Simulation summary

Within PBE, Ti$_{6}$V$_{2}$C$_{5}$ (R$\bar{3}$m) is found to have a lattice parameter along the a axis of 6.056 Å and a c-axis length of 14.74 Å.
Within PBE+D3(BJ), ordered InSe$_{0.5}$S$_{0.5}$ (P$\bar{6}$m2) is found to have an atomic volume of 27.5 A^3/atom.
BaSrZr$_{2}$O$_{6}$ (Amm2) (+2.4% uniaxial strain along [001]) was studied in LDA, where its computed direct band gap equals 3.358 eV.
Co (Fd$\bar{3}$m) was studied in PBE, where its electronic density of states near the Fermi level (within about 0.2 eV) equals 1.157 states/eV per atom, its spin polarisation in the vicinity of the Fermi level equals -74.82 %, its largest atomic spin magnetic moment equals 1.811 μ_B and its energy with respect to the hexagonal close-packed structure equals 194.9 meV per atom. Measurements on Co (P63/mmc) find an ordered moment of 1.71 μB (powder, for Co).
Within PBEsol, AgInSe$_{2}$ (P4/nmm) (-1.5% biaxial strain in the (001) plane) is found to have a lattice parameter along the a axis of 3.854 Å, a c-axis length of 11.80 Å, a volumetric mass density of 7.212 g cm⁻³, a mean NN distance of 2.718 Å, a minimum first-shell coordination distance d$_{min}$ of In of 2.694 Å and a longest In bond length in the first coordination shell of 3.067 Å. When unstrained AgInSe2 (chalcopyrite, I-42d) is measured, the density is 5.81 g/cm³ (X-ray).
Within PBE, B1 PbSe (remark: without LO-TO splitting) is found to have a highest-frequency Γ mode without LO–TO splitting of 38 cm^-1. In experiments on it, the zone-centre TO phonon is 44 cm⁻¹ (NaCl type, 77 K).
Within PBE, TiIrO3 (R3c) (remark: doubtful: it includes the strain energy of another functional's geometry) is found to have a formation energy of -1.58 eV atom⁻¹.
AlGa$_{5}$P$_{6}$ (Cm) (+2% biaxial strain in the (100) plane) was studied in PBE, where its E$_{strain}$ equals 8.754 meV per atom and its avg. in-plane stress (+ = tension) equals 3.374 GPa.
Within PET-OMAD-S (machine-learned potential), AlIn$_{2}$Ga$_{3}$N$_{6}$ (Cm) (+1.5% uniaxial strain along [100]) is found to have an atomic volume of 12.6 A^3/atom.
Within PET-OMAD-S (machine-learned potential), TiO$_{2}$ (P3$_{2}$21) (-2.4% biaxial strain in the (11-20) plane) is found to have an atomic volume of 18.8 A^3/atom. As measured, unstrained TiO2 (P42/mnm) has a volume of 10.41 Å³/atom (diffraction).
AlBSb$_{2}$ (C2/m) was studied in rev-vdW-DF2, where its atomic volume equals 23.7 A^3/atom.
A freestanding sheet of HfSnSe$_{2}$Te$_{2}$ was studied in PBE, where its work function equals 5.48 eV.
wurtzite MnN was studied in PBE, where its magnetization M equals 0.71 μB/atom.
Within PBE, MnRu$_{6}$Al (P4/mmm) is found to have a volumetric mass density of 10.42 g cm⁻³, a mean NN distance of 2.651 Å, a lattice parameter along the a axis of 3.789 Å, a c-axis length of 7.638 Å and a ⟨d⟩ from the Ru site to its 12 NNs of 2.687 Å.
Within r²SCAN+rVV10, ScAlN2 (Pna21) is found to have an atomic volume of 12.0 A^3/atom.
A freestanding sheet of MoSSe was studied in GFN1-xTB (tight binding), where its electron effective mass m* equals 0.56 m_e.